crystal & space group & system & method & remark & result & observed \\
\hline
VSSe & P63mc & on the lattice of SnSSe & PBE+D3(BJ) & - & mean nearest-neighbour (NN) spacing 2.490 Å; V-site bond length averaged over the 6 nearest neighbours 2.525 Å & - \\
ordered KCl$_{0.5}$I$_{0.5}$ & R$\bar{3}$m & - & GGA-PBE & - & volumetric mass density 2.560 g/cm³; mean nearest-neighbour (NN) spacing 3.332 Å; lattice parameter a 4.777 Å; lattice parameter c 23.69 Å; K-site bond length averaged over the 6 nearest neighbours 3.396 Å & - \\
Pt$_2$Ni$_3$Cu$_5$ & C2/m & -3% strain applied along the [100] axis & EAM (force field) & - & ΔE vs. the undeformed cell 6.600 meV atom⁻¹; uniaxial stress (+ tensile, − compressive) -6.049 GPa & - \\
Ca$_3$P$_2$As$_4$Cl$_4$ & P3m1 & - & optB88-vdW & - & volume 24.5 Å3/atom & - \\
Os & P63/mmc & +2% uniaxial strain along [11-20] & LDA & - & DOS within ~0.2 eV of E$_F$ 0.571 states/eV per atom; average band velocity magnitude at E$_F$ 8.020 10⁵ m/s; ΔE vs. the undeformed cell 10.56 meV atom⁻¹; uniaxial stress (+ tensile, − compressive) 12.55 GPa & - \\
Hf$_2$TiNbO$_8$ & P1 & - & GGA-PBEsol & - & volume 10.7 Å3/atom & - \\
ordered Hf$_{0.5}$Ti$_{0.5}$V$_2$H$_4$ & I$\bar{4}$ & under 16 GPa & PET-OMAD-S (machine-learned potential) & - & volume 7.0 Å3/atom & - \\
VCuO$_2$ & P6$_3$/mmc & under 3 GPa & GGA-PBE & - & volume 11.0 Å3/atom & - \\
Co$_2$RuSi & Fm$\bar{3}$m & cell parameters taken from Co$_2$FeSi & LDA & - & net magnetization 0.69 Bohr magnetons per atom & - \\
SbI$_3$Cl$_8$ & P$\bar{1}$ & +1% strain applied along the [100] axis & r2SCAN+D3(BJ)-ATM & doubtful & average electron effective mass 2.75 m_0 & - \\
WOTe & P$\bar{6}$m2 & - & LDA & - & DOS within ~0.2 eV of E$_F$ 0.279 states/eV per atom & - \\
MoC & Cmcm & - & r²SCAN & - & calculated band gap 0.00 eV & MoC (phase not stated): band gap = 0 eV (a metal, no gap) \\
ordered AlTe$_{0.25}$S$_{0.25}$Se$_{0.5}$ & - & two-dimensional crystal & PBE+D4 & doubtful & IP 5.41 eV & - \\
WMoS2Te2 & P3m1 & at 6 GPa & rev-vdW-DF2 & - & lattice parameter a 3.284 Å; lattice parameter c 12.55 Å; volumetric mass density 8.483 g/cm³; mean nearest-neighbour (NN) spacing 2.508 Å; minimum first-shell distance around W 2.415 Å; longest W–X distance (X = first-shell neighbor) 2.704 Å & - \\
ordered Hf$_{0.5}$Ti$_{0.5}$O$_2$ & P$\bar{4}$2$_1$m & - & B3LYP & - & calculated band gap 4.02 eV & Hf0.5Ti0.5O2 (orthorhombic, Pbcn): optical gap = 3.42 eV (film, as deposited, indirect allowed transition, XPS Hf:Ti 0.48:0.52, optical absorption) \\
B2 ZrRu & - & under 10 GPa & GGA-PBEsol & without LO-TO splitting & maximum zone-center phonon frequency (no LO-TO splitting) 211 cm-1 & - \\
MgZnO2 & P3m1 & -0.5% uniaxial strain along [1-100] & GGA-PBE & - & lattice parameter a 3.289 Å; lattice parameter c 5.216 Å; volumetric mass density 4.121 g/cm³; mean nearest-neighbour (NN) spacing 1.994 Å; minimum first-shell distance around Zn 2.007 Å; longest Zn–X distance (X = first-shell neighbor) 2.009 Å & - \\
Mn2AuAl & Pmmm & +1.5% biaxial strain in the (001) plane & r²SCAN & - & DOS within ~0.2 eV of E$_F$ 0.619 states/eV per atom; average band velocity magnitude at E$_F$ 3.961 10⁵ m/s; spin polarization near E$_F$ -47.21 %; max. atomic spin moment m$_s$ 3.596 μ_B & - \\
R8 Ge & - & - & revPBE & - & DOS within ~0.2 eV of E$_F$ 0.131 states/eV per atom & - \\
Hf$_2$Ti$_2$CN$_3$ & R3m & +2% (0001) biaxial strain & PET-OMat-S (machine-learned potential) & - & ΔE vs. the undeformed cell 13.10 meV atom⁻¹; mean biaxial stress (tension positive) 9.458 GPa & - \\
NbS & F$\bar{4}$3m & - & WC & - & volume 20.2 Å3/atom & NbS (P-6m2): volume = 15.55 Å³/atom (diffraction) \\
TiO$_2$ & P4$_2$/nmc & cell parameters taken from HfO$_2$ & GGA-PBE & - & lowest Γ-point phonon frequency excluding acoustic modes (imaginary reported as negative) -135.7 cm-1; one-third of the trace of the high-frequency dielectric tensor 8.743; mean long-wavelength refractive index 2.957; n$_e$ − n$_o$ -0.613 & unstrained TiO2 (anatase, I41/amd): refractive index = 2.52 (mean index); unstrained TiO2 (rutile, P42/mnm): electronic permittivity = 7.33 (low temperature), size of the birefringence = 0.285 \\
Cs2AgCoF6 & Fm-3m & - & GGA-PBE & - & net magnetization 0.36 Bohr magnetons per atom & - \\
Ti2CoSi & F-43m & +2% biaxial strain in the (001) plane, other dimensions held & MACE-MPA-0 (machine-learned potential) & - & ΔE vs. the undeformed cell 10.35 meV atom⁻¹; mean biaxial stress (tension positive) 5.853 GPa & - \\
Zr$_3$Mo$_2$N$_5$ & R$\bar{3}$m & under 6 GPa & WC & - & calculated band gap 0.00 eV & - \\
CsCl-type FeAl & - & +1.6% (001) biaxial strain & EAM (force field) & - & lowest Γ-point phonon frequency excluding acoustic modes (imaginary reported as negative) 256.5 cm-1 & - \\
NiHI & P63/mmc & +1.5% uniaxial strain along [0001] & GGA-PBE & - & lattice parameter a 4.395 Å; lattice parameter c 6.554 Å; volumetric mass density 5.653 g/cm³; mean nearest-neighbour (NN) spacing 1.938 Å; minimum first-shell distance around H 1.639 Å; longest H–X distance (X = first-shell neighbor) 1.639 Å & - \\
Rb$_6$ClBr$_5$ & C2/m & - & r²SCAN & - & average electron effective mass 0.34 m_0 & - \\
Sr$_2$GdBiO$_6$ & P2$_1$/c & - & PBE+U & - & lattice parameter a 5.982 Å; lattice constant b 6.130 Å; lattice parameter c 10.41 Å; conventional unit cell angle β 124.9 degrees & - \\
B2 LaAg & - & - & PBEsol+U & - & volume 26.4 Å3/atom & volume = 26.58 Å³/atom (diffraction) \\
SrAl$_2$ZrO$_6$ & P4/mmm & - & r²SCAN & - & heat of formation -3.23 eV per atom & - \\
gray antimony (Sb) & - & - & PW91 & - & volume 31.9 Å3/atom & volume = 30.21 Å³/atom (299 K, diffraction) \\